TaPt<sub>2</sub>SSe<sub>5</sub> (P3m1, no. 156), neutral interstitial Ta (Ta<sub>i</sub>), 36-atom cell, from the pure elements; mBEEF (remark: doubtful: it includes the strain energy of another functional's geometry); E<sub>form</sub>: 1.0 eV
YFe<sub>2</sub>GeP (I4mm, no. 107), (100) face, 5.8 Å film; SevenNet-0 (machine-learned potential); surface energy: 1.5 J/m2
LiBaBi (P6<sub>3</sub>/mmc, no. 194); r²SCAN; unit-cell edge length a: 5.012 Å; unit-cell parameter c: 9.276 Å [experimental value: a = 4.992 Å (single crystal, 200 K, single-crystal X-ray diffraction)]
NbMo<sub>5</sub>W (Pm, no. 6); PET-MAD-S 1.6 (machine-learned potential); formation enthalpy: 0.0 eV/atom
Si2GeSn (Pmm2); r2SCAN+SOC; near-Fermi-level density of states (DOS, window half-width ≈ 0.4 eV): 0.079 states/eV per atom
CaScSn<sub>6</sub> (P4/mmm, no. 123), Ta dopant on a Sc site (TaSc), 1 in 4; optB88-vdW (remark: doubtful: it includes the strain energy of another functional's geometry); substitution energy E<sub>sub</sub>: 2.9 eV
Zr<sub>8</sub>GaCo<sub>3</sub> (P422, no. 89); TM; near-Fermi-level density of states (DOS, window half-width ≈ 0.4 eV): 1.276 states/eV per atom
A15 V<sub>3</sub>Pd (Pm-3n, no. 223), Ru dopant on a vanadium site (Ru<sub>V</sub>), 1 in 24; MACE-MPA-0 (machine-learned potential); substitution energy E<sub>sub</sub>: -0.2 eV